[r2SCAN+SOC] tetragonal MgLa2P2 (P4/mbm), (100) surface plane, 11.5 Å thick: electron work function = 3.08 eV
[TM] orthorhombic Hf4TiC2N3 (Immm), (001) surface plane, 7.9 Å thick (remark: doubtful: it includes the strain energy of another functional's geometry): γ_surf = 4.31 J/m2
[r2SCAN+rVV10] rhombohedral BaOsF6 (R-3m) (remark: doubtful: it includes the strain energy of another functional's geometry): formation energy = -2.84 eV per atom
[HSE] monoclinic Pb7Se4Te3 (Cm), neutral Se antisite on the Pb site (SePb) (site 2 of 7), 42 atoms per supercell: calculated width of the largest electronic gap close to EF = 0.500 eV, calculated HOMO-LUMO energy gap ΔEHL = 0.500 eV, net spin magnetization integrated over the cell = 2 μ_B, maximum atom-resolved spin moment = 0.634 μ_B
[PET-OMat-S (machine-learned potential)] AgCu2AlIn3 (Amm2): cell volume per atom = 19.3 Å3/atom
[r²SCAN] tetragonal HfZrIr2Sb2 (P-42m): cell volume per atom = 21.5 Å3/atom
[r²SCAN] orthorhombic ordered Ni2Ge0.5Si0.5 (Pmn2_1), (100) surface plane, 5.6 Å thick: electron work function = 4.92 eV
[GGA-PBEsol] Hf3ZrS2Se6, sheet: electron affinity χ = 5.15 eV
[HSE] monoclinic NaHClBr (Cm), (010) surface plane, 6.6 Å thick: calculated direct band gap = 5.413 eV
[GGA-PBEsol] RuB, (11-20) film, thickness ~7 Å, Fe replacing the outermost Ru atoms: density of electronic states g(E) within roughly 0.2 eV on either side of the Fermi level = 0.492 states/eV per atom, degree of spin polarisation around EF = -46.58 %, maximum atom-resolved spin moment = 1.557 μ_B
[r²SCAN] tetragonal InAsS4 (I-4), substitutional Ge on the As site (GeAs), 1 of 5 replaced: net spin magnetization integrated over the cell = 0.999 μ_B, maximum atom-resolved spin moment = 0.105 μ_B
[BEEF-vdW] BaLaPd2Ga2 (P-3m1), (11-20) surface, 4.5 Å film (remark: doubtful): density of electronic states g(E) within roughly 0.2 eV on either side of the Fermi level = 0.955 states/eV per atom
[PET-MAD-S 1.6 (machine-learned potential)] Sc3Hf4Zr4 (P-1), neutral Hf vacancy (next to 2 Hf, 5 Sc and 5 Zr), 44-atom cell, from the pure elements: formation enthalpy = 1.73 eV
[r²SCAN] orthorhombic Pd5Si (Cmcm): cell parameter a = 2.902 angstrom, b-axis length = 15.86 angstrom, lattice constant c = 7.609 angstrom
[BEEF-vdW] tetragonal Ni7GaAs2 (I4/mmm), (100) surface plane, 7.2 Å thick (remark: doubtful: it includes the strain energy of another functional's geometry): γ_surf = 1.36 J/m2
[r²SCAN] tetragonal KCuSi2 (P4/mmm): directional harmonic mean hole mass ⟨1/mh*⟩⁻¹ = 0.586 m_e
[GGA-PBEsol] monoclinic Y8Sb3Te4 (C2/m), substitutional As on the Sb site (AsSb) (site 1 of 2), 1 of 6 replaced: density of electronic states g(E) within roughly 0.4 eV on either side of the Fermi level = 0.463 states/eV per atom
[HSE] orthorhombic Sr2Cu3ZnSn4 (C222), substitutional In on the Sn site (InSn) (site 1 of 3), 1 of 12 replaced: density of electronic states g(E) within roughly 0.4 eV on either side of the Fermi level = 0.299 states/eV per atom
[r²SCAN] rhombohedral Sb3As (R-3m): cell volume per atom = 29.5 Å3/atom
[WC] tetragonal BeAg2SiSe4 (I-4): calculated electronic band gap = 1.23 eV
[TPSS] BeCdSnPbAs4 (I-4): ΔE_mix vs. I-42m BeCdSn2As4 and I-42m BeCdPb2As4 = -0.283 meV atom⁻¹
[GGA-PBEsol] trigonal InGaPSb (P3m1), substitutional Sn on the In site (SnIn), doped with 11.1% tin: density of electronic states g(E) within roughly 0.4 eV on either side of the Fermi level = 0.225 states/eV per atom
[HSE] Mg2C3 (Pnnm), (100) surface, 7.9 Å film: calculated direct band gap = 1.724 eV
[HSE] monoclinic Al3B3P4As2 (Cm), neutral Al vacancy (VAl) (site 1 of 3), 48-atom cell, μi = μi(pure element) (remark: doubtful: it includes the strain energy of another functional's geometry): formation enthalpy = 2.62 eV
[r2SCAN+D4] monoclinic In2Po5 (C2/m): directional harmonic mean hole mass ⟨1/mh*⟩⁻¹ = 0.451 m_e
[MGGAC] TlSe-type KInS2 (I4/mcm), (100) surface plane, 15.4 Å thick: calculated electronic band gap = 3.42 eV
[GGA-PBEsol] tetragonal Cu2InAlSe4 (I-42m), (100) surface plane, 5.7 Å thick: average nearest-neighbor distance ⟨dNN⟩ = 2.376 angstrom, geometric slab thickness excluding atomic radii = 5.412 angstrom, shortest interatomic distance = 2.277 angstrom
[DFT-LDA] SrMg2As2 (P-3m1), (11-20) surface, 8.8 Å film (remark: doubtful: it includes the strain energy of another functional's geometry): γ_surf = 0.89 J/m2
[HSE] monoclinic SnSi11 (Pm), neutral Si vacancy (VSi) (site 8 of 11), 24 atoms per supercell: calculated HOMO-LUMO energy gap ΔEHL = 0.000 eV
[HSE] rhombohedral Ti3CrN4 (R-3m), neutral Cr vacancy (VCr), 32-atom cell, μi = μi(pure element) (remark: doubtful: it includes the strain energy of another functional's geometry): formation enthalpy = 1.41 eV
[MACE-MPA-0 (machine-learned potential)] orthorhombic ordered Ta0.25Nb0.75Co2 (Imm2): formation energy = -0.18 eV per atom
[GGA-PBEsol] rhombohedral Sr2AuN (R3m): cell volume per atom = 23.2 Å3/atom [experimental value: Sr2AuN (Cmcm): volume = 23.61 Å³/atom (diffraction)]